{"formula": "intermetallic PtNiAl₂", "sg": "Fm-3m", "xc": "PET-OMAD-S (machine-learned potential)", "shear modulus (Hill average) [GPa]": 39.69, "Young's modulus (Hill average) [GPa]": 110.6, "elastic constant C11 [GPa]": 183.7, "elastic constant C12 [GPa]": 166.5, "elastic constant C44 [GPa]": 95.05, "Poisson's ratio (Hill average)": 0.393}
{"formula": "ordered In₀.₇₅Ga₀.₂₅Sb₀.₂₅As₀.₇₅", "sg": "Amm2", "xc": "PET-OMat-S (machine-learned potential)", "shear modulus (Hill average) [GPa]": 25.67, "Young's modulus (Hill average) [GPa]": 65.18, "Poisson's ratio (Hill average)": 0.270, "Vickers hardness (empirical estimate) [GPa]": 3.876, "longitudinal speed of sound in a polycrystal [km/s]": 3.915, "transverse speed of sound in a polycrystal [km/s]": 2.199}
{"formula": "rock-salt sodium bromide", "xc": "DFT-LDA", "shear modulus (Hill average) [GPa]": 14.23, "Young's modulus (Hill average) [GPa]": 36.27, "elastic constant C11 [GPa]": 58.04, "elastic constant C12 [GPa]": 11.18, "elastic constant C44 [GPa]": 10.07, "Poisson's ratio (Hill average)": 0.274, "observed": "shear modulus 11.57 GPa (rock salt, 295 K, Hill average of single-crystal constants, ultrasonic pulse), Young's modulus 28 GPa (cubic, polycrystal, 293 K), C11 39.7 GPa (300 K), C12 9.7 GPa (rock-salt, single crystal, 293 K), C44 9.7 GPa (rock-salt, single crystal, 293 K), Poisson's ratio 0.26 (cubic, polycrystal, 293 K)"}
{"formula": "ordered Mg₀.₅Zn₀.₅Hf₀.₅Ti₀.₅N₂", "sg": "P2/m", "xc": "DFT (PBEsol)", "shear modulus (Hill average) [GPa]": 117.4, "Young's modulus (Hill average) [GPa]": 296.5, "highest zone-centre vibration of the computed cell [cm⁻¹]": 686.0, "Poisson's ratio (Hill average)": 0.263, "longitudinal speed of sound in a polycrystal [km/s]": 6.997, "transverse speed of sound in a polycrystal [km/s]": 3.970}
{"formula": "nickel sulfide (Ni₃S)", "sg": "Cmcm", "xc": "MACE-MPA-0 (machine-learned potential)", "remark": "doubtful: it relaxed to a cell whose proportions differ from the given one's by over 8%", "shear modulus (Hill average) [GPa]": 42.63, "Young's modulus (Hill average) [GPa]": 114.1, "Poisson's ratio (Hill average)": 0.338, "longitudinal speed of sound in a polycrystal [km/s]": 4.951, "transverse speed of sound in a polycrystal [km/s]": 2.448, "elastic Debye temperature [K]": 355.9}
{"formula": "ordered Ta₀.₅Nb₁.₅CSb", "sg": "P3m1", "xc": "PET-OMat-S (machine-learned potential)", "shear modulus (Hill average) [GPa]": 81.77, "Young's modulus (Hill average) [GPa]": 211.6, "elastic constant C11 [GPa]": 264.3, "elastic constant C12 [GPa]": 111.7, "elastic constant C13 [GPa]": 131.2, "elastic constant C33 [GPa]": 265.0}
{"formula": "In3BP3Sb", "sg": "Amm2", "xc": "PET-MAD-S 1.6 (machine-learned potential)", "shear modulus (Hill average) [GPa]": 35.49, "Young's modulus (Hill average) [GPa]": 90.83, "Poisson's ratio (Hill average)": 0.280, "Vickers hardness (empirical estimate) [GPa]": 5.359, "longitudinal speed of sound in a polycrystal [km/s]": 4.809, "transverse speed of sound in a polycrystal [km/s]": 2.660}
{"formula": "vanadium(II) sulfide (VS)", "sg": "P-6m2", "xc": "PET-OMAD-S (machine-learned potential)", "shear modulus (Hill average) [GPa]": 119.9, "Young's modulus (Hill average) [GPa]": 292.4, "elastic constant C11 [GPa]": 289.0, "elastic constant C12 [GPa]": 97.53, "elastic constant C13 [GPa]": 97.25, "elastic constant C33 [GPa]": 420.2}
{"formula": "ordered Hf₀.₅Ti₀.₅Nb₄", "sg": "Cmmm", "xc": "PET-MAD-S 1.6 (machine-learned potential)", "shear modulus (Hill average) [GPa]": 14.79, "Young's modulus (Hill average) [GPa]": 42.50, "highest zone-centre vibration of the computed cell [cm⁻¹]": 208.2, "energy of mixing from TiNb4 and HfNb4 in the Fmmm structure [meV/atom]": -3.497, "Poisson's ratio (Hill average)": 0.437, "longitudinal speed of sound in a polycrystal [km/s]": 3.891}
{"formula": "Zr2Co2FeNi", "sg": "C2/m", "xc": "EAM (force field)", "shear modulus (Hill average) [GPa]": 73.56, "Young's modulus (Hill average) [GPa]": 192.9, "Poisson's ratio (Hill average)": 0.311, "longitudinal speed of sound in a polycrystal [km/s]": 5.656, "transverse speed of sound in a polycrystal [km/s]": 2.964, "elastic Debye temperature [K]": 412.4}
{"formula": "F₂MgSSr", "sg": "P4mm", "xc": "DFT (PBEsol)", "shear modulus (Hill average) [GPa]": 26.59, "Young's modulus (Hill average) [GPa]": 69.81, "elastic constant C11 [GPa]": 132.4, "elastic constant C12 [GPa]": 46.29, "elastic constant C13 [GPa]": 54.34}
{"formula": "ordered InAs₀.₈Sb₀.₂", "sg": "I-4", "xc": "DFT (PBEsol)", "shear modulus (Hill average) [GPa]": 24.88, "Young's modulus (Hill average) [GPa]": 64.49, "elastic constant C11 [GPa]": 80.36, "elastic constant C12 [GPa]": 35.64, "elastic constant C13 [GPa]": 41.83, "elastic constant C33 [GPa]": 74.64}
{"formula": "GeIn₂STe₂", "sg": "P3m1", "xc": "SevenNet-0 (machine-learned potential)", "shear modulus (Hill average) [GPa]": 11.31, "Young's modulus (Hill average) [GPa]": 29.97, "elastic constant C11 [GPa]": 53.24, "elastic constant C12 [GPa]": 27.80, "elastic constant C13 [GPa]": 18.53, "elastic constant C33 [GPa]": 32.87}
{"formula": "GeMn₂Se₄", "sg": "Cmmm", "xc": "MACE-MPA-0 (machine-learned potential)", "remark": "not the ground state", "shear modulus (Hill average) [GPa]": 28.81, "Young's modulus (Hill average) [GPa]": 72.37, "Poisson's ratio (Hill average)": 0.256, "longitudinal speed of sound in a polycrystal [km/s]": 4.001, "transverse speed of sound in a polycrystal [km/s]": 2.291, "elastic Debye temperature [K]": 272.3}
{"formula": "Ti4InSnC2", "sg": "P-6m2", "xc": "PET-MAD-S 1.6 (machine-learned potential)", "shear modulus (Hill average) [GPa]": 89.45, "Young's modulus (Hill average) [GPa]": 215.7, "elastic constant C11 [GPa]": 244.7, "elastic constant C12 [GPa]": 68.44, "elastic constant C13 [GPa]": 60.38, "elastic constant C33 [GPa]": 231.1}
{"formula": "indium gallium aluminum antimonide (InGa₂Al₃Sb₆)", "sg": "P3m1", "xc": "DFT (PBEsol)", "shear modulus (Hill average) [GPa]": 26.98, "Young's modulus (Hill average) [GPa]": 68.69, "elastic constant C11 [GPa]": 90.25, "elastic constant C12 [GPa]": 33.09, "elastic constant C13 [GPa]": 27.39, "elastic constant C33 [GPa]": 97.78}
{"formula": "otavite (CdCO3)", "sg": "R-3c", "case": "at 3 GPa", "xc": "DFT (PBEsol)", "shear modulus (Hill average) [GPa]": 36.78, "Young's modulus (Hill average) [GPa]": 99.93, "elastic constant C11 [GPa]": 213.4, "elastic constant C12 [GPa]": 116.6, "elastic constant C13 [GPa]": 94.09}
{"formula": "copper yttrium oxide (CuYO₂)", "sg": "C2/m", "xc": "DFT (PBEsol)", "shear modulus (Hill average) [GPa]": 35.07, "Young's modulus (Hill average) [GPa]": 96.37, "elastic constant C11 [GPa]": 189.1, "elastic constant C12 [GPa]": 68.35, "elastic constant C13 [GPa]": 94.70, "elastic constant C33 [GPa]": 288.4}
{"formula": "Al₄AsIn₂P₅", "sg": "P3m1", "xc": "GFN1-xTB (tight binding)", "shear modulus (Hill average) [GPa]": 27.72, "Young's modulus (Hill average) [GPa]": 73.21, "elastic constant C11 [GPa]": 109.6, "elastic constant C12 [GPa]": 50.75, "elastic constant C13 [GPa]": 41.50, "elastic constant C33 [GPa]": 124.3}
{"formula": "Al₂As₂Ga₃N₃", "sg": "R3m", "xc": "PET-OMAD-S (machine-learned potential)", "shear modulus (Hill average) [GPa]": 44.00, "Young's modulus (Hill average) [GPa]": 116.3, "elastic constant C11 [GPa]": 157.8, "elastic constant C12 [GPa]": 86.17, "elastic constant C13 [GPa]": 64.48, "elastic constant C33 [GPa]": 239.1}
{"formula": "ordered HgSe₀.₄Te₀.₆", "sg": "I-4m2", "xc": "PET-OMAD-S (machine-learned potential)", "shear modulus (Hill average) [GPa]": 12.33, "Young's modulus (Hill average) [GPa]": 33.83, "elastic constant C11 [GPa]": 66.95, "elastic constant C12 [GPa]": 26.17, "elastic constant C13 [GPa]": 39.52, "elastic constant C33 [GPa]": 51.81}
{"formula": "TiPdCoGa", "sg": "F-43m", "xc": "HSE12s", "remark": "doubtful: the cell is unstable against strain in DFT", "shear modulus (Hill average) [GPa]": 73.38, "Young's modulus (Hill average) [GPa]": 191.0, "elastic constant C11 [GPa]": 207.3, "elastic constant C12 [GPa]": 136.6, "elastic constant C44 [GPa]": 119.1, "Poisson's ratio (Hill average)": 0.301}
{"formula": "BeHg3Te4", "sg": "P-4m2", "xc": "PET-MAD-S 1.6 (machine-learned potential)", "shear modulus (Hill average) [GPa]": 16.32, "Young's modulus (Hill average) [GPa]": 43.50, "elastic constant C11 [GPa]": 67.68, "elastic constant C12 [GPa]": 22.97, "elastic constant C13 [GPa]": 37.01, "elastic constant C33 [GPa]": 60.48}
{"formula": "ordered Ba₀.₅Ca₀.₅Au", "sg": "P4/mmm", "xc": "PET-OMat-S (machine-learned potential)", "shear modulus (Hill average) [GPa]": 14.98, "Young's modulus (Hill average) [GPa]": 39.84, "elastic constant C11 [GPa]": 57.75, "elastic constant C12 [GPa]": 27.71, "elastic constant C13 [GPa]": 27.29, "elastic constant C33 [GPa]": 71.97}
{"formula": "beryllium osmium germanide (BeOsGe)", "sg": "I4mm", "xc": "PET-OMat-S (machine-learned potential)", "shear modulus (Hill average) [GPa]": 139.6, "Young's modulus (Hill average) [GPa]": 342.7, "elastic constant C11 [GPa]": 362.8, "elastic constant C12 [GPa]": 121.2, "elastic constant C13 [GPa]": 126.6, "elastic constant C33 [GPa]": 415.5}
{"formula": "GaAl3Sb3As", "sg": "R3m", "xc": "MACE-MPA-0 (machine-learned potential)", "shear modulus (Hill average) [GPa]": 26.17, "Young's modulus (Hill average) [GPa]": 67.71, "elastic constant C11 [GPa]": 94.20, "elastic constant C12 [GPa]": 36.11, "elastic constant C13 [GPa]": 31.88, "elastic constant C33 [GPa]": 104.9}
{"formula": "intermetallic TiNiAl₂", "sg": "Cmcm", "xc": "PET-OMat-S (machine-learned potential)", "shear modulus (Hill average) [GPa]": 60.03, "Young's modulus (Hill average) [GPa]": 156.1, "Poisson's ratio (Hill average)": 0.300, "longitudinal speed of sound in a polycrystal [km/s]": 6.780, "transverse speed of sound in a polycrystal [km/s]": 3.625, "elastic Debye temperature [K]": 493.4}
{"formula": "intermetallic TaMoRuPt", "sg": "Pmmm", "xc": "PET-MAD-S 1.6 (machine-learned potential)", "shear modulus (Hill average) [GPa]": 122.8, "Young's modulus (Hill average) [GPa]": 316.9, "Poisson's ratio (Hill average)": 0.290, "longitudinal speed of sound in a polycrystal [km/s]": 5.175, "transverse speed of sound in a polycrystal [km/s]": 2.813, "elastic Debye temperature [K]": 376.1}
{"formula": "ordered Hg₀.₇₅Zn₀.₂₅S₀.₅Se₀.₅", "sg": "Cmm2", "xc": "Stillinger-Weber (force field)", "shear modulus (Hill average) [GPa]": 23.70, "Young's modulus (Hill average) [GPa]": 63.31, "Poisson's ratio (Hill average)": 0.336, "longitudinal speed of sound in a polycrystal [km/s]": 3.617, "transverse speed of sound in a polycrystal [km/s]": 1.800, "elastic Debye temperature [K]": 205.0}
{"formula": "Cu₂Se₃Si", "sg": "Imm2", "xc": "HSE06 hybrid DFT", "shear modulus (Hill average) [GPa]": 29.57, "Young's modulus (Hill average) [GPa]": 77.15, "Poisson's ratio (Hill average)": 0.305, "longitudinal speed of sound in a polycrystal [km/s]": 4.518, "transverse speed of sound in a polycrystal [km/s]": 2.394, "elastic Debye temperature [K]": 288.6}
{"formula": "Ge₃SSe₂", "sg": "C2/c", "xc": "DFT (PBEsol)", "shear modulus (Hill average) [GPa]": 49.04, "Young's modulus (Hill average) [GPa]": 118.5, "Poisson's ratio (Hill average)": 0.208, "longitudinal speed of sound in a polycrystal [km/s]": 4.938, "transverse speed of sound in a polycrystal [km/s]": 2.997, "elastic Debye temperature [K]": 359.2}
{"formula": "BrFrI₂Na₂", "sg": "Cm", "xc": "PET-MAD-S 1.6 (machine-learned potential)", "shear modulus (Hill average) [GPa]": 7.94, "Young's modulus (Hill average) [GPa]": 20.12, "Poisson's ratio (Hill average)": 0.266, "longitudinal speed of sound in a polycrystal [km/s]": 2.403, "transverse speed of sound in a polycrystal [km/s]": 1.356, "elastic Debye temperature [K]": 132.9}